formula	space group	case	functional	remark	result	lab value
Pd8Te	I4/mmm	-1% uniaxial strain along [001]	r²SCAN	without LO-TO splitting	highest zone-center phonon 184 cm-1	-
BaNbAuAs2	I-4m2, No. 119	-	PBEsol	-	formation energy -0.62 eV/atom	-
α-quartz SiO2	-	-	PBEsol	-	lowest optical phonon at the zone centre (negative if imaginary) 119.4 cm⁻¹; mean lattice thermal conductivity at 300 K 5.277 W/(m K); lattice thermal conductivity across the c axis at 300 K 4.159 W/(m K); lattice thermal conductivity along the c axis at 300 K 7.512 W/(m K); mean lattice thermal conductivity at 300 K with a single isotope of each element 5.287 W/(m K)	thermal conductivity 7.6 W/(m K) (quartz, 293 K), thermal conductivity 6.8 W/(m K) (α-quartz, single crystal, in the basal plane, 273 K), thermal conductivity 10.8 W/(m K) (along c, 295 K, beam-offset square-pulsed source thermoreflectance)
In3AlAs2Sb2	P3m1	-	PBEsol	-	formation energy -0.12 eV/atom	-
MgLaAuGa	F-43m, No. 216	-	SCAN	-	formation energy -0.73 eV/atom	-
NaCd2InS4	I-42m, No. 121	-	PBEsol	-	volume 25.5 Å³/atom	-
LiFePb2O6	R3, No. 146	-	PBEsol	-	bulk modulus 75 GPa	-
Ti2SnAsTe2	P-4m2	-	rVV10	without LO-TO splitting	highest zone-center phonon 237 cm-1	-
AgAlSiS4	I-4	-0.5% biaxial strain in the (001) plane	r²SCAN	-	energy relative to the unstrained cell 0.128 meV/atom; mean in-plane stress, positive in tension -0.198 GPa	-
MgZn2O3	P3m1, No. 156	-	WC	-	theoretical band gap 1.20 eV	MgZn2O3 (alloy, P63mc): band gap 3.99 eV (film, optical transmission)
Na2CdSnS4	I-4, No. 82	[110]–[001] shear strain: +3.38%	PBEsol	-	lowest optical phonon at the zone centre (negative if imaginary) 67.28 cm⁻¹; mean electronic relative permittivity 4.639; long-wavelength refractive index (mean over directions) 2.154	-
TaSbV2O10	Amm2, No. 38	-	PBEsol	-	lowest optical phonon at the zone centre (negative if imaginary) 21.23 cm⁻¹; mean electronic relative permittivity 5.204; long-wavelength refractive index (mean over directions) 2.281	-